{"formula": "WFeO₄Cl", "sg": "No. 59", "case": "↑↑↓↓", "xc": "rMS-RPBEl", "calculated electronic band gap [eV]": 1.70}
{"formula": "Al₄Pt₃", "sg": "No. 166", "xc": "DFT (PBEsol)", "calculated electronic band gap [eV]": 0.00}
{"formula": "CuBiBaTe₃", "sg": "No. 63", "xc": "HSE06 hybrid DFT", "calculated electronic band gap [eV]": 1.47}
{"formula": "ScLaH₂ClI₃", "sg": "No. 156", "xc": "HSE06+D3", "calculated electronic band gap [eV]": 2.73}
{"formula": "Al₂CuCo", "sg": "No. 123", "case": "constrained to the RuCuAl₂ lattice", "xc": "BEEF-vdW", "calculated electronic band gap [eV]": 0.00}
{"formula": "C₆H₁₀F₆N₂Si", "sg": "No. 13", "case": "at a pressure of 4 GPa", "xc": "HSE06+D3", "calculated electronic band gap [eV]": 5.22}
{"formula": "C₄HN₅", "sg": "No. 14", "case": "at a pressure of 6 GPa", "xc": "r2SCAN+D3(BJ)", "calculated electronic band gap [eV]": 3.92}
{"formula": "YRh3B", "sg": "Pm-3m", "case": "on the lattice of ScRh3B", "xc": "HSE06 hybrid DFT", "calculated electronic band gap [eV]": 0.00, "experiment": "unstrained YRh3B (Pm-3m): band gap = 0 eV (a metal, no gap)"}